Calculated properties

At the r²SCAN level, BiTi3 (No. 223) shows a volume of 18.7 Å³ per atom. Experimentally, MgSiP2 (I-42d) has a volume of 20.65 Å³/atom (diffraction). According to LAK, chalcopyrite MgSiP2 has a volume of 21.0 Å³ per atom. According to r2SCAN+U, V3Al2O6 (No. 12) has a volume of 9.6 Å³ per atom. According to r2SCAN+rVV10, TlCsF3 (No. 225) has a volume of 21.4 Å³ per atom.